First-principles data

With r2SCAN meta-GGA, we obtain for Co2FeGe4 (space group C2/m) a shear modulus of 82.7 GPa, a Young's modulus of 203 GPa, a Poisson ratio of 0.23, a density of 7.61 g/cm³, a hydrostatic bulk modulus of 125 GPa and a universal anisotropy index of 0.42.
Measurements on CaCr2O4 (Pnma) find a bulk modulus of 183 GPa (295 K, synchrotron X-ray diffraction to 16.2 GPa). Measurements on CaCr2O4 (phase not stated) find a density of 4.8 g/cm³ (pycnometry). Calculations on calcium chromite (CaCr2O4) (space group Pmmn) with r²SCAN+U yield a shear modulus of 70.5 GPa, a Young's modulus of 182 GPa, a Poisson ratio of 0.29, a density of 4.22 g/cm³, a hydrostatic bulk modulus of 142 GPa and a universal anisotropy index of 1.3.
With r2SCAN meta-GGA, we obtain for Fe3IrZr2 (space group R-3m) a shear modulus of 83.1 GPa, a Young's modulus of 213 GPa, a Poisson ratio of 0.28, a density of 9.67 g/cm³, a hydrostatic bulk modulus of 162 GPa and a universal anisotropy index of 0.31.
Experimentally, FeF3 (R-3c) has a density of 3.52 g/cm³ (293 K) and a bulk modulus of 12 GPa (powder, high-pressure energy-dispersive X-ray diffraction). Calculations on alpha-iron(III) fluoride with r²SCAN+U yield a shear modulus of 37.4 GPa, a Young's modulus of 74.6 GPa, a Poisson ratio of 0.00, a density of 3.66 g/cm³, a hydrostatic bulk modulus of 19.0 GPa and a universal anisotropy index of 3.4.
Calculations on C8H6Cl2HgN4 (space group P2/c) with r²SCAN+rVV10 yield a shear modulus of 6.6 GPa, a Young's modulus of 17.8 GPa, a Poisson ratio of 0.35, a density of 2.93 g/cm³, a hydrostatic bulk modulus of 19.0 GPa and a universal anisotropy index of 6.2.
With r²SCAN+U, we obtain for FeNpO6Sr2 (space group P2_1/c) a shear modulus of 49.1 GPa, a Young's modulus of 130 GPa, a Poisson ratio of 0.32, a density of 6.79 g/cm³, a hydrostatic bulk modulus of 120 GPa and a universal anisotropy index of 0.17.
Experiment gives AlCu (body-centred orthorhombic) a Young's modulus of 138 GPa. Experiment gives AlCu (body-centered orthorhombic) a density of 5.13 g/cm³. With r2SCAN meta-GGA, we obtain for AlCu (space group Cm) a shear modulus of 51.4 GPa, a Young's modulus of 136 GPa, a Poisson ratio of 0.32, a density of 5.70 g/cm³, a hydrostatic bulk modulus of 127 GPa and a universal anisotropy index of 0.45.
Calculations on Rb2Te2 (space group Pbam) with r²SCAN+rVV10 yield a shear modulus of 10.9 GPa, a Young's modulus of 27.0 GPa, a Poisson ratio of 0.24, a density of 4.58 g/cm³, a hydrostatic bulk modulus of 17.0 GPa and a universal anisotropy index of 0.11.
Calculations on Cl9Cs3Fe2 (space group P-3m1) with r²SCAN+U+rVV10 yield a shear modulus of 12.9 GPa, a Young's modulus of 32.2 GPa, a Poisson ratio of 0.25, a density of 3.58 g/cm³, a hydrostatic bulk modulus of 21.3 GPa and a universal anisotropy index of 0.44.
With r²SCAN+U, we obtain for Mn2O6SnZn (space group R3) a shear modulus of 64.1 GPa, a Young's modulus of 171 GPa, a Poisson ratio of 0.34, a density of 5.96 g/cm³, a hydrostatic bulk modulus of 170 GPa and a universal anisotropy index of 0.62.
Experiment gives HoB6 (Pm-3m) a density of 5.56 g/cm³ (cubic). With r2SCAN meta-GGA, we obtain for holmium hexaboride (HoB6) (space group Pm-3m) a shear modulus of 81.5 GPa, a Young's modulus of 213 GPa, a Poisson ratio of 0.31, a density of 5.63 g/cm³, a hydrostatic bulk modulus of 182 GPa and a universal anisotropy index of 5.8.
With r2SCAN meta-GGA, we obtain for AlAu3Sc2 (space group P-3m1) a shear modulus of 26.9 GPa, a Young's modulus of 75.2 GPa, a Poisson ratio of 0.40, a density of 10.8 g/cm³, a hydrostatic bulk modulus of 120 GPa and a universal anisotropy index of 1.1.
Calculations on MoNbTa2 (space group P4/mmm) with r2SCAN meta-GGA yield a shear modulus of 46.2 GPa, a Young's modulus of 129 GPa, a Poisson ratio of 0.40, a density of 13.2 g/cm³, a hydrostatic bulk modulus of 208 GPa and a universal anisotropy index of 0.64.
Calculations on Pu2Zn17 (space group R-3m) with r2SCAN meta-GGA yield a shear modulus of 59.6 GPa, a Young's modulus of 147 GPa, a Poisson ratio of 0.23, a density of 8.90 g/cm³, a hydrostatic bulk modulus of 90.9 GPa and a universal anisotropy index of 0.02.
Calculations on MgPd2Si2Sr (space group P-3m1) with r2SCAN meta-GGA yield a shear modulus of 41.9 GPa, a Young's modulus of 107 GPa, a Poisson ratio of 0.28, a density of 5.43 g/cm³, a hydrostatic bulk modulus of 81.0 GPa and a universal anisotropy index of 0.87.
Calculations on CCo2Mo4 (space group Fd-3m) with r2SCAN meta-GGA yield a shear modulus of 135 GPa, a Young's modulus of 350 GPa, a Poisson ratio of 0.30, a density of 9.60 g/cm³, a hydrostatic bulk modulus of 285 GPa and a universal anisotropy index of 0.02.
With r2SCAN meta-GGA, we obtain for AgMn2S4 (space group Fd-3m) a shear modulus of 18.6 GPa, a Young's modulus of 51.8 GPa, a Poisson ratio of 0.39, a density of 4.32 g/cm³, a hydrostatic bulk modulus of 78.9 GPa and a universal anisotropy index of 2.4.
With r2SCAN meta-GGA, we obtain for Y2Ni2Ge (space group C2/c) a shear modulus of 38.5 GPa, a Young's modulus of 103 GPa, a Poisson ratio of 0.33, a density of 6.74 g/cm³, a hydrostatic bulk modulus of 102 GPa and a universal anisotropy index of 0.29.
Calculations on BaF6Ni2 (space group P-31m) with r²SCAN+U yield a shear modulus of 23.8 GPa, a Young's modulus of 64.4 GPa, a Poisson ratio of 0.35, a density of 4.48 g/cm³, a hydrostatic bulk modulus of 71.7 GPa and a universal anisotropy index of 1.4.
With r2SCAN meta-GGA, we obtain for FGe4Na5Nd4O16 (space group I-4) a shear modulus of 39.6 GPa, a Young's modulus of 104 GPa, a Poisson ratio of 0.31, a density of 5.06 g/cm³, a hydrostatic bulk modulus of 92.2 GPa and a universal anisotropy index of 0.09.
As measured, Al2Sr (Imma) has a density of 3.12 g/cm³ (orthorhombic). Calculations on KHg2-type Al2Sr with r2SCAN meta-GGA yield a shear modulus of 37.1 GPa, a Young's modulus of 88.2 GPa, a Poisson ratio of 0.19, a density of 3.12 g/cm³, a hydrostatic bulk modulus of 47.3 GPa and a universal anisotropy index of 0.27.
Calculations on La5SiSn2 (space group Pbam) with r2SCAN meta-GGA yield a shear modulus of 24.5 GPa, a Young's modulus of 62.8 GPa, a Poisson ratio of 0.28, a density of 5.98 g/cm³, a hydrostatic bulk modulus of 47.3 GPa and a universal anisotropy index of 0.69.
With r2SCAN meta-GGA, we obtain for Ag3Al2Sr (space group Cmcm) a shear modulus of 28.5 GPa, a Young's modulus of 74.5 GPa, a Poisson ratio of 0.30, a density of 6.01 g/cm³, a hydrostatic bulk modulus of 62.4 GPa and a universal anisotropy index of 0.60.
With r²SCAN+rVV10, we obtain for Se3Sr4 (space group R-3m) a shear modulus of 19.2 GPa, a Young's modulus of 48.7 GPa, a Poisson ratio of 0.27, a density of 4.06 g/cm³, a hydrostatic bulk modulus of 34.9 GPa and a universal anisotropy index of 0.10.